Calculated properties

We ran LDA on Ta3Nb2VN6 (P3) and found that its formation energy from the elements is -1.79 eV/atom.
We ran SCAN on trigonal Hg2SSe (#156) (remark: doubtful: it includes the strain energy of another functional's geometry) and found that its formation energy from the elements is -0.17 eV/atom.
We ran PET-OMat-S (machine-learned potential) on rhombohedral GeSb2SeTe3 (#160) (remark: doubtful: it includes the strain energy of another functional's geometry) and found that its formation energy from the elements is -0.15 eV/atom.
When tetragonal WAs (#109) is calculated with LDA, the formation energy from the elements is 0.10 eV/atom.
When tetragonal CuTi2 (#139) is calculated with WC (remark: doubtful: it includes the strain energy of another functional's geometry), the formation energy from the elements is -0.13 eV/atom. In the lab, it shows a formation enthalpy of -24.6 kJ/mol (calorimetry).
We ran r2SCAN+D3(BJ) on monoclinic Al3GaP4 (#9) (remark: doubtful: it includes the strain energy of another functional's geometry) and found that its formation energy from the elements is -0.67 eV/atom.
When orthorhombic Si3GeSn2 (#44) is calculated with PBEsol, the formation energy from the elements is 0.12 eV/atom.
When hexagonal PtMn3 (#194) is calculated with PET-OMat-S (machine-learned potential), the formation energy from the elements is -0.21 eV/atom.